Calculations on trigonal Nb₃WAl₂B₂ (P3m1) with HISS yield a volume of 14.5 Å³/atom.

In experiments on C5H12Cl2N4OZn (P-1) at ambient pressure, the volume is 11.14 Å³/atom (100 K, diffraction). Calculations on triclinic C₅H₁₂Cl₂N₄OZn (P1̄) (6 GPa) with r2SCAN+D3(BJ) yield a volume of 8.2 Å³/atom.

Calculations on orthorhombic LaMnCuP₂ (F222) with MACE-MPA-0 (machine-learned potential) yield a volume of 16.7 Å³/atom.

With r2SCAN, we obtain for orthorhombic BaCaHgP₂ (Cmc2₁) a volume of 26.5 Å³/atom.

Calculations on CoPtNi2Si4 (Pm) with GFN1-xTB (tight binding) (remark: doubtful: it relaxed to a cell whose proportions differ from the given one's by over 8%) yield a volume of 13.9 Å³/atom.

Calculations on FrNa2LiCu2P2 (C2/m) (at 1 GPa) with PBEsol yield a volume of 22.0 Å³/atom.

Experimentally, Bi2O3 (P-421c) has a volume of 16.88 Å³/atom (diffraction). Calculations on rhombohedral bismuth oxide (Bi₂O₃) (R3m) with vdW-DF2 (remark: doubtful: it relaxed to a cell whose proportions differ from the given one's by over 8%) yield a volume of 21.7 Å³/atom.

Calculations on trigonal VWIn (P3m1) with MACE-MPA-0 (machine-learned potential) yield a volume of 16.6 Å³/atom.

Calculations on Pd5Cu4Ge2Sb (P3m1) with PBEsol yield a volume of 14.3 Å³/atom.

Calculations on tetragonal Pd₅SnGe (P4/mmm) with PBEsol yield a volume of 15.8 Å³/atom.

With CHGNet 0.3.0 (machine-learned potential), we obtain for trigonal CsScMnI₆ (P312) (+1.5% (0001) biaxial strain) a volume of 48.6 Å³/atom.

Calculations on tetragonal Hf₂Co₂Au (P4/mbm) with HSE06 yield a volume of 15.7 Å³/atom.

Measurements on unstrained LaCoGe3 (I4mm) find a volume of 18.67 Å³/atom (diffraction). With r2SCAN, we obtain for LaCoGe3 (I4mm) (-1% biaxial strain in the (001) plane) a volume of 18.3 Å³/atom.

In experiments on WO3 (P21/c), the volume is 13.24 Å³/atom (diffraction). With SevenNet-l3i5 (machine-learned potential), we obtain for monoclinic WO3 (P21/c) a volume of 14.3 Å³/atom.

With PBEsol, we obtain for In3AlAs2Sb2 (Pmm2) a volume of 29.9 Å³/atom.

With PBEsol+D3(BJ), we obtain for Zn2GaBiO6 (R3) a volume of 11.1 Å³/atom.